DFT results

- monoclinic CdHg5S6 (Pm): SevenNet-0+D3(BJ) (machine-learned potential) volume per atom 25.9 A^3/atom
- monoclinic GeSi2 (Cm), neutral Si on the Ge site (site 3 of 4), 36 atoms/cell: vdW-DF-C09 computed widest gap in the density of states around E_F 0.418 eV, computed energy gap between occupied and unoccupied states 0.418 eV
- ThCd2 (P6/mmm), (11-20) surface, 15.1 Å film: r2SCAN vacuum work function 3.95 eV
- orthorhombic AsVO4 (Cmcm): LDA heat of formation -1.78 eV atom⁻¹
- monoclinic Ga4AlAs5 (Cm): MACE-MPA-0 (machine-learned potential) heat of formation -0.38 eV atom⁻¹
- trigonal GaAlNAs (P3m1), (11-20) surface, 10.8-Å-thick slab: r2SCAN EA 4.63 eV
- rhombohedral Hf2CoAuSn2 (R3m), Pt-for-Co substitution, on 1 of 4 sublattice sites: PBE (remark: doubtful) net spin magnetization integrated over the cell 0.005 μ_B, maximum spin magnetic moment on a single atom 0.001 μ_B
- tetragonal Sr2ZnMoO6, W-for-Mo substitution, on 1 of 4 sublattice sites: optB88-vdW (remark: doubtful: it includes the strain energy of another functional's geometry) substitution energy -0.73 eV
- tetragonal CaMnSi (P4/nmm), (100) surface, 3.9-Å-thick slab: LDA (remark: doubtful: it includes the strain energy of another functional's geometry) surface energy per unit area 1.50 J/m^2
- alpha-germanium monotelluride (R3m), (11-20) surface, 10.4-Å-thick slab: PBE EA 4.13 eV [lab value: GeTe (R3m): electron affinity = 4.2 eV (2e+20 carriers per cm³, from Al-Al2O3-GeTe junction, tunnelling)]
- monoclinic Sc4YN5 (C2/m), neutral Y vacancy, 50 atoms per supercell, pure elements as reference: MACE-MPA-0 (machine-learned potential) formation energy E_f 6.67 eV
- beta-carborundum, (110) surface, H-terminated 9.2 Å slab: PBE EA 3.08 eV
- monoclinic HfVS4 (P2/m), 2D form, 2-layer stack: PBE+D3(BJ) N(E) within ~0.2 eV of E_F 0.453 states/eV per atom, spin polarization around the Fermi energy 89.94 %, maximum spin magnetic moment on a single atom 1.042 μ_B
- monoclinic hafnium titanate (HfTiO4) (C2/m), neutral Hf on the Ti site, 36 atoms/cell: PBEsol computed widest gap in the density of states around E_F 2.915 eV, computed energy gap between occupied and unoccupied states 2.915 eV [lab value: HfTiO4 (orthorhombic, Pbcn): optical gap = 3.42 eV (film, annealed, indirect allowed transition, XPS Hf:Ti 0.38:0.62, optical absorption)]
- cubic Mg3Ru2 (P4_132), (001) surface, 3.4-Å-thick slab: PBE N(E) within ~0.2 eV of E_F 1.045 states/eV per atom
- rhombohedral AlBAs2 (R3m), (11-20) surface, 16.4-Å-thick slab: LAK (remark: doubtful: it includes the strain energy of another functional's geometry) surface energy per unit area 0.56 J/m^2
- orthorhombic PtNiSi2 (Pmn2_1), (100) surface, 3.5-Å-thick slab: r2SCAN N(E) within ~0.2 eV of E_F 0.634 states/eV per atom
- orthorhombic YScInN3 (Imm2), (010) surface, 9.5-Å-thick slab: rVV10 EA 2.86 eV
- trigonal In3GaTe4 (P3m1), Cd-for-In substitution (site 2 of 3), 16.7% Cd substitution: LDA (remark: doubtful) net spin magnetization integrated over the cell 0.001 μ_B, maximum spin magnetic moment on a single atom 0.000 μ_B
- trigonal GeSSe (P3m1), 2D form, 1 ML: r²SCAN+D3(BJ) (remark: doubtful) EA 5.53 eV
- rhombohedral LaAgO2 (R-3m), (11-20) surface, 5.8-Å-thick slab: PBE surface energy per unit area 0.70 J/m^2
- trigonal Pt2Al3 (P-3m1), (10-10) surface, 3.6-Å-thick slab: vdW-DF-cx (remark: doubtful: it includes the strain energy of another functional's geometry) surface energy per unit area 2.29 J/m^2
- rhombohedral Ru2Pt (R32): PBEsol lattice parameter along the a axis 4.706 Å, c-axis lattice parameter 13.01 Å
- tetragonal strontium titanium oxide (I4/mcm): r²SCAN+D3(BJ)-ATM volume per atom 11.8 A^3/atom [lab value: volume = 11.84 Å³/atom (diffraction)]